crystal; space group; case; method; calculated minimum direct energy gap [eV]; expt.
Ta4Ag2O11; R-3c; at the lattice parameters of Na2Ta4O11; HSE06; 4.163; unstrained Ta4Ag2O11 (R-3c): band gap = 3.9 eV (powder)
lithium aluminum tetrafluoride; Cmmm; -; GW (G0W0@PBE); 12.13; -
Ga3PAs2; Cc; ε_biax = +2.25% in the (010) plane; LDA (VWN); 0.271; -
HgZnSeTe; R3m; -; HSE06; 0.284; -
AgNaO; I4/mmm; -; HSE06@PBE; 2.604; -
zincblende Si0.5Ge0.5; F-43m; -; HSE06+SOC; 2.177; -
ordered Ge0.4Si0.6; R3m; -; B3LYP; 2.081; -
germanium(II) sulfide; R3m; ε_biax = -0.75% in the (0001) plane; LDA; 0.271; unstrained GeS (Pnma): smallest direct gap = 1.6 eV (single crystal, room-temperature absorption)
cubic BZO; -; (110)-plane biaxial strain: +1.6%, cell clamped out of plane; HSE06@PBE; 5.083; unstrained BaZrO3 (cubic perovskite, Pm-3m): smallest direct gap = 5.3 eV (Γ-Γ)
rocksalt lithium fluoride; -; at 7.5 gigapascals; WC; 9.543; LiF (NaCl structure, Fm-3m) at ambient pressure: band gap = 13.6 eV
ScPb2NbO6; Pmm2; -; PBEsol; 2.335; ScPb2NbO6 (alloy, Pm-3m): band gap = 3.2 eV (optical absorption edge)
Al6P2As3Sb; Cm; -0.8% uniaxial deformation along [001]; HSE06; 2.037; -
cubic strontium hafnium oxide; Pm-3m; at 4 gigapascals; HSE06@PBE; 5.871; SrHfO3 (Pnma): band gap = 6.1 eV (film, spectroscopic ellipsometry)
ordered Mg0.5Zn0.5Se; P3m1; -; GW (G0W0@PBE); 2.894; -
In6TeS5; -; atomically thin sheet, uniaxially strained by -1.5% along a shortest lattice vector; r²SCAN+rVV10; 2.531; -
ordered Mg0.5Zn0.5Te; R3m; -; PBEsol; 1.415; -